Within PBE, CdBe4SSe4 (space group Imm2) is found to have an average volume per atom of 18.8 Å3/atom.

zinc-blende InP (space group F-43m) was studied in revPBE, where its reciprocal of the direction-averaged inverse hole effective mass equals 0.093 m₀. In experiments on it, the hole mass is 0.6 m_e (300 K).

Within rVV10, hexagonal MgPbS2 (space group P-6m2) is found to have an enthalpy of formation of -0.85 eV per atom.

Within GW (G0W0@PBE), rutile tin dioxide (under biaxial strain of +1% in the (001) plane) is found to have a computed minimum direct band gap of 2.352 eV. When unstrained SnO2 (P42/mnm) is measured, the band gap is 3.6 eV (bulk).

YAlSe3 (space group R-3c) was studied in PBEsol, where its calculated density equals 5.257 g cm⁻³, its mean nearest-neighbour distance equals 2.572 angstrom, its unit cell dimension a equals 7.028 angstrom, its c-axis lattice parameter equals 15.63 angstrom and its mean distance between the selenium site and the 2 closest atoms equals 2.520 angstrom.

Within PW91, trigonal Cd2AsCl (space group P3m1) (remark: without LO-TO splitting) is found to have a highest optical phonon frequency at Γ of 204 1/cm.

AgIn (space group P-3m1) (+3% biaxial strain in the (0001) plane, other dimensions held) was studied in r2SCAN+SOC (remark: doubtful: the k-mesh, or the interpolation on it, may be too coarse), where its electronic DOS in a window of about ±0.2 eV centered on the Fermi energy equals 0.369 states/eV per atom and its Fermi-surface average of v_F equals 9.472 10⁵ m/s.

An atomically thin sheet of PtHfS2Se2 (in-plane strain: +3.2%, biaxial) was studied in PBEsol, where its reciprocal of the direction-averaged inverse hole effective mass equals 0.363 m₀, its E(ε) − E(0) equals 18.13 meV/atom and its mean in-plane stress (σ_xx + σ_yy)/2 (negative in compression) equals 2.447 N/m.

orthorhombic tridymite (SiO2) (space group C2221) (+3.38% shear strain between [001] and [010]) was studied in MACE-MPA-0 (machine-learned potential), where its E(ε) − E(0) equals 2.056 meV/atom and its shear stress τ equals 1.213 GPa.

Within PET-OMat-S (machine-learned potential), SnGe9 (space group Imm2) is found to have an enthalpy of formation of 0.02 eV per atom.

Within LDA, CsCl-type CdAg is found to have a calculated density of 10.43 g cm⁻³, a mean nearest-neighbour distance of 2.835 angstrom, a unit cell dimension a of 3.274 angstrom and a mean distance between the silver site and the 8 closest atoms of 2.835 angstrom. Experimentally, it has a = 3.332 Å (cP2, 293 K).

HfWCN (space group P3m1) was studied in PET-OMat-S (machine-learned potential), where its incompressibility equals 299 GPa.

Within PBE, monoclinic GeSSe (space group Cc) (remark: doubtful) is found to have an electron effective mass m* of 1.03 m₀.

Within rSCAN, monoclinic RuTiO4 (space group P21/c) (under 5 GPa pressure) is found to have a total magnetic moment per atom of 0.00 μB per atom.

Within PBE, Au2CuIn3Sn6 (space group Cm) is found to have an enthalpy of formation of 0.04 eV per atom.

TaNbC2 (space group P4/mmm) was studied in PBEsol (remark: doubtful: it includes the strain energy of another functional's geometry), where its enthalpy of formation equals -0.65 eV per atom.

Within PBE, AgMo6S8 Chevrel phase (+0.75% uniaxial strain parallel to [1-100]) (remark: doubtful) is found to have an electronic DOS in a window of about ±0.4 eV centered on the Fermi energy of 0.542 states/eV per atom.

trigonal GeGa4Te7 (space group P-3m1) was studied in LDA, where its electronic DOS in a window of about ±0.4 eV centered on the Fermi energy equals 0.447 states/eV per atom.

Within HSE06, VO2(B) (space group C2/m) is found to have a maximum local spin moment of 0.818 μB.

Within PBE, beta-tin nitride is found to have a computed minimum direct band gap of 0.152 eV. In experiments on Sn3N4 (γ, spinel, Fd-3m), the band gap is 1.55 eV.

Within PBE, GaIn3O6 (space group R3) (remark: doubtful) is found to have a reciprocal of the direction-averaged inverse hole effective mass of 1.726 m₀.

orthorhombic ReMo3S8 (space group Pmm2) (under biaxial strain of -1% in the (010) plane) was studied in optB88-vdW, where its computed energy gap equals 0.00 eV.

Within r²SCAN, monoclinic nickel diphosphide (space group C2/c) is found to have an average volume per atom of 14.6 Å3/atom. In experiments on it, the volume is 14.59 Å³/atom (diffraction).

Within r2SCAN+rVV10, trigonal WVS3Se (space group P3m1) is found to have a total magnetic moment per atom of 0.15 μB per atom.

trigonal In2PI (space group P3m1) was studied in PBE+D3(BJ), where its electronic DOS in a window of about ±0.4 eV centered on the Fermi energy equals 0.200 states/eV per atom.

Hf3Si3N8 (space group R3) (+3.38% shear strain between [0001] and [1-100]) was studied in revPBE (remark: doubtful: the k-points may have missed a band edge, or a crossing of bands), where its electron effective mass m* equals 1.05 m₀.

rhombohedral Hf2CN (space group R-3m) (under biaxial strain of +3% in the (11-20) plane) was studied in r²SCAN (remark: doubtful), where its E(ε) − E(0) equals 37.45 meV/atom.

Within PBE0@PBE, tetragonal HfLiKN2 (space group P-4m2) is found to have a computed energy gap of 3.42 eV.

ScZnAlC2 (space group P-4m2) (at 6 GPa) was studied in PBE, where its computed minimum direct band gap equals 0.558 eV.

Within MACE-MPA-0 (machine-learned potential), cubic AlAg3 (space group Fm-3m) (remark: without LO-TO splitting) is found to have a highest optical phonon frequency at Γ of 192 1/cm.

tetragonal Zn4MgSe2Te3 (space group I-4m2) was studied in PET-MAD-S 1.6 (machine-learned potential) (remark: without LO-TO splitting), where its highest optical phonon frequency at Γ equals 311 1/cm.

Within PBEsol, PdCrO2 (space group C2/m) is found to have a total magnetic moment per atom of 0.00 μB per atom.